{"formula": "C₂H₈ZnN₂O₄Te₂", "sg": "P2₁/c", "case": "under an applied pressure of 8 GPa", "xc": "HSE06", "theoretical E_g (direct) [eV]": 2.887}
{"formula": "InGa₃Al₃As₇", "sg": "R3m", "case": "under biaxial strain of -0.75% in the (0001) plane", "xc": "r2SCAN", "theoretical E_g (direct) [eV]": 0.888}
{"formula": "C₄₀H₄₂", "sg": "P1̄", "case": "under an applied pressure of 1 GPa", "xc": "HSE06+D3(BJ)", "theoretical E_g (direct) [eV]": 2.204, "experimental value": "C40H42 (P-1): optical gap 2.47 eV (film, optical absorption onset)"}
{"formula": "Cu₄Hf₂Se₅S", "sg": "Pm", "xc": "HSEsol", "theoretical E_g (direct) [eV]": 1.206, "median of the optical transition energies [eV]": 4.189}
{"formula": "C₈H₁₂P₄", "sg": "P1̄", "xc": "HSE06+D3(BJ)", "theoretical E_g (direct) [eV]": 3.011}
{"formula": "F", "sg": "R3̄m", "xc": "DD-RSH-CAM", "theoretical E_g (direct) [eV]": 14.15}
{"formula": "Hg₂SO₄", "sg": "P2/c", "case": "under biaxial strain of +2.4% in the (001) plane, other dimensions fixed", "xc": "HSE06@PBE", "theoretical E_g (direct) [eV]": 3.819}
{"formula": "MgSrO₄", "sg": "C2/m", "case": "under an applied pressure of 12 GPa", "xc": "PBEsol", "theoretical E_g (direct) [eV]": 2.257}